DFT results

## 2H-WS2, two-dimensional structure, 1 monolayer
PBE0@PBE results
electron affinity: 3.2 eV
lab value: WS2 (R3m): electron affinity 3.62 eV (film, 1 layer, inverse photoemission with UPS)